According to rigid-ion Morse (force field), rhombohedral BaTiO3 (remark: doubtful) has a volume per atom of 13 Å3/atom. Experimentally, it has a volume of 12.84 Å³/atom (diffraction).
At the vdW-DF-C09 level, Sr3CaZn2W2O12 (space group P1) shows a volume per atom of 12 Å3/atom.
At the DFT (PBEsol) level, the magnesium cadmium zinc oxide Mg3CdZn4O8 (space group P3m1) shows a volume per atom of 12 Å3/atom.
At the PET-MAD-S 1.6 (machine-learned potential) level, alpha-quartz SiO2 (space group P3121) shows a volume per atom of 13 Å3/atom. As measured, it has a volume of 12.56 Å³/atom (diffraction).